r²SCAN gives MgCdZnS<sub>3</sub> [Imm2, no. 44] a formation enthalpy of -1.1 eV atom⁻¹.
LDA+SOC predicts that Cd<sub>3</sub>HgSSe<sub>3</sub> [Amm2, no. 38] (remark: doubtful: it includes the strain energy of another functional's geometry) has a formation enthalpy of -0.5 eV atom⁻¹.
HSE predicts that MgAlAsO [Pca2<sub>1</sub>, no. 29] has a formation enthalpy of -1.6 eV atom⁻¹.
In the lab, BeS (sphalerite, F-43m) shows a formation enthalpy of -56.1 kcal/mol (powder). r2SCAN+D3(BJ)-ATM gives BeS [P4<sub>2</sub>/mnm, no. 136] a formation enthalpy of -1.2 eV atom⁻¹.
DFT-LDA predicts that HSbS2 [C2/m] (remark: doubtful: it includes the strain energy of another functional's geometry) has a formation enthalpy of -0.3 eV atom⁻¹.
In the lab, VPt2 (Immm) shows a formation enthalpy of -111.6 kJ/mol (direct synthesis calorimetry at 1473 K). RPA@PBEsol gives MoPt2-type VPt2 [Immm] (remark: doubtful: it includes the strain energy of another functional's geometry) a formation enthalpy of -0.6 eV atom⁻¹.
r²SCAN gives NiAs-type CrSe [P6<sub>3</sub>/mmc, no. 194] (remark: not the ground state) a formation enthalpy of -0.7 eV atom⁻¹.
BEEF-vdW predicts that LaNaOS [P4/nmm, no. 129] has a formation enthalpy of -2.4 eV atom⁻¹.